formula & symmetry & system & method & theoretical band gap E$_g$ [eV] & measured \\
\hline
beta-BiF$_3$ & - & - & DFT-HSE06 & 6.16 & - \\
ordered Zr$_{0.375}$Ti$_{0.625}$N & R$\bar{3}$m & - & DFT-r2SCAN & 0.00 & - \\
Zn$_2$SnGeP$_4$ & I$\bar{4}$ & - & DFT-HSE06 & 1.91 & - \\
PbFCl-type CaBrF & P4/nmm & - & DFT-r2SCAN & 5.88 & - \\
Zn$_2$SnSiP$_4$ & I$\bar{4}$ & - & DFT-HSE06 & 1.93 & - \\
BaNpO$_4$ & Pbcm & - & DFT-r2SCAN & 1.64 & - \\
Mg$_2$HgZnSe$_4$ & I$\bar{4}$2m & - & DFT-r2SCAN & 1.62 & - \\
Rb$_{16}$Li$_8$Al$_8$H$_{47}$Cl & P1 & - & r2SCANh & 3.70 & - \\
FeCu$_3$Si$_8$P$_{12}$ & P1 & - & DFT-r2SCAN & 0.50 & - \\
SrGa$_2$(SeO$_3$)$_4$ & P$\bar{1}$ & start: r²SCAN & GW (G₀W₀@r2SCAN) & 6.94 & - \\
ordered In$_{0.875}$Ga$_{0.125}$As & F$\bar{4}$3m & - & HSE06+D3 & 0.59 & - \\
Gd$_4$O$_4$Se$_3$ & Amm2 & - & DFT-HSE06 & 2.06 & Gd4O4Se3 (C2/m): band gap = 1.46 eV (powder, diffuse reflectance) \\